GW (G0W0@HSE06) predicts that GaBP2 (P-4m2) (-1.6% strain applied along the [100] axis) has a calculated band gap Eg of 1.31 eV.

HSE06 predicts that Ga2Cs2As2O (C2/m) (+4.5% shear, axes [100] and [010]) has a calculated band gap Eg of 1.62 eV.

DD-r2SCANH gives ordered Mg0.4Zn0.6S0.8Se0.2 (Imm2) a calculated band gap Eg of 4.13 eV.

optB88-vdW gives Sr3N2 (R-3c) a calculated band gap Eg of 0.22 eV.

r2SCAN+rVV10 gives InSb3Se4Te2 (R3m) (fixed BiSb3Se4Te2 cell) a calculated band gap Eg of 0.55 eV.

HSE06 predicts that In3BN2P2 (P-4m2) (+1.5% biaxial strain in the (001) plane) has a calculated band gap Eg of 0.00 eV.

HSE06 gives theta-Al2O3 (C2/m) (ε_biax = +2% in the (001) plane) a calculated band gap Eg of 6.30 eV. Measurements on unstrained Al2O3 (θ, C2/m) find a band gap of 7.4 eV.

r2SCAN+rVV10 gives NbSiAs (P4/nmm) (-3% biaxial strain in the (110) plane, other dimensions held) a calculated band gap Eg of 0.00 eV. When unstrained NbSiAs (PbFCl type, P4/nmm) is measured, the band gap is 0 eV (a metal, no gap).

HSE06 predicts that Nb4Rh4SbP3 (P-43m) has a calculated band gap Eg of 0.00 eV.

HSE06 gives AlPt3 (P-6m2) a calculated band gap Eg of 0.00 eV.

HSE06 predicts that ThCs2Br5I (I4mm) (-1.6% strain applied along the [100] axis) has a calculated band gap Eg of 4.85 eV.

r2SCAN+D3(BJ) predicts that ordered Ga0.5Al0.5S (P-6m2) has a calculated band gap Eg of 1.76 eV.

r2SCAN+SOC gives Nb2IrPt5 (I4/mmm) (-2% uniaxial strain along [100]) a calculated band gap Eg of 0.00 eV.

HSE06 gives Mn2La2O3S2 (I4/mmm) (fixed La2Fe2O3S2 cell) a calculated band gap Eg of 2.06 eV.

HSE06 gives α-GeSe (uniaxial ε_[010] = +1%, ε⊥ = 0) a calculated band gap Eg of 1.54 eV. Experiment gives unstrained GeSe (Pnma) a band gap of 1.0 eV (single crystal, optical absorption).

HSE06 gives hafnon (HfSiO4) a calculated band gap Eg of 7.24 eV. Experiment gives HfSiO4 (amorphous) a band gap of 6.0 eV.